Calculated properties

RuSmBa (Pbcm) | DFT-PBEsol | volume: 28 Å³/atom
Na5P3S10 (C2) | r2SCAN+rVV10 | volume: 23 Å³/atom
LiOsWO6 (P-421m) | DFT-r2SCAN | volume: 11 Å³/atom
Hg2Na2O3 (Imm2) | DFT-r2SCAN | volume: 17 Å³/atom
PbCsBr3 (Cmcm) | HSEsol | volume: 38 Å³/atom; vs observed: PbCsBr3 (Pnma): volume 39.83 Å³/atom (diffraction)
Pd3NiS4 (P4_2/m) | DFT-r2SCAN | volume: 17 Å³/atom
LiNpBi (P4/nmm) | DFT-r2SCAN | volume: 26 Å³/atom
CsCdH3 (Pm-3m) | DFT-r2SCAN | volume: 16 Å³/atom
NiU (P6_3/mmc) | DFT-r2SCAN | volume: 18 Å³/atom
K4RbCl5 (C2/m) | r2SCAN+rVV10 | volume: 31 Å³/atom
Al2FeS4 (P-3m1) | r2SCAN+rVV10 | volume: 20 Å³/atom
HfCsO2F (P4/mmm) | r2SCAN+rVV10 | volume: 15 Å³/atom
AlSr2AsO6 (Fm-3m) | DFT-r2SCAN | volume: 11 Å³/atom
Sr2FeO3Br (P4/nmm) | r2SCAN+U+rVV10 | volume: 17 Å³/atom; vs observed: volume 16.72 Å³/atom (diffraction)
NaLuSi2O8H4 (I-4) | r2SCAN+rVV10 | volume: 9 Å³/atom
RhFeF6 (R-3) | DFT-PBE | volume: 13 Å³/atom